Calculated properties

compound & symmetry & system & theory & result & measured \\
\hline
NiRhF5 & Cmcm & - & PBE+U & highest spin magnetic moment among all atomic sites 1.850 Bohr magnetons & - \\
HgVF6 & P42/mcm & - & r²SCAN & highest spin magnetic moment among all atomic sites 0.960 Bohr magnetons & - \\
Zr2CoNaF11 & No. 12 & - & GGA-PBEsol & highest spin magnetic moment among all atomic sites 2.643 Bohr magnetons & - \\
CrBa4O6 & No. 167 & - & r²SCAN & highest spin magnetic moment among all atomic sites 2.110 Bohr magnetons & - \\
hcp thulium & No. 194 & ε_biax = +1.5% in the (0001) plane & LDA & highest spin magnetic moment among all atomic sites 1.175 Bohr magnetons; energy relative to the unstrained structure 2.790 meV/atom; average in-plane stress (tensile positive) 1.142 GPa & unstrained Tm (hexagonal, P63/mmc): ordered moment = 7 μB (for Tm, neutron diffraction) \\
Fe2CoBO5 & P-1 & - & r²SCAN & highest spin magnetic moment among all atomic sites 4.000 Bohr magnetons & - \\
ordered MnS0.5Se0.5 & No. 187 & uniaxially strained by +2% along [1-100], zero transverse strain & GGA-PBE & highest spin magnetic moment among all atomic sites 3.636 Bohr magnetons & - \\
HgMnSSe & P3m1 & on the lattice of HgZnSSe & GGA-PBE & highest spin magnetic moment among all atomic sites 4.168 Bohr magnetons & - \\
NiAs-type manganese(II) selenide & - & ε_biax = +3% in the (0001) plane & PBE+U & highest spin magnetic moment among all atomic sites 4.540 Bohr magnetons; energy relative to the unstrained structure 14.10 meV/atom; average in-plane stress (tensile positive) 3.469 GPa & - \\
Co4N & Pm-3m & - & HSE06 & highest spin magnetic moment among all atomic sites 1.952 Bohr magnetons & Co4N (Pm-3m): ordered moment = 1.48 μB (film, for Co, 300 K, XMCD) \\
ordered Na0.75Li0.25VO3 & No. 5 & - & PBE+U & highest spin magnetic moment among all atomic sites 0.000 Bohr magnetons & - \\
NiBrI & R3m & +4.5% biaxial strain in the (0001) plane, other dimensions held & vdW-DF-C09 & highest spin magnetic moment among all atomic sites 1.302 Bohr magnetons & - \\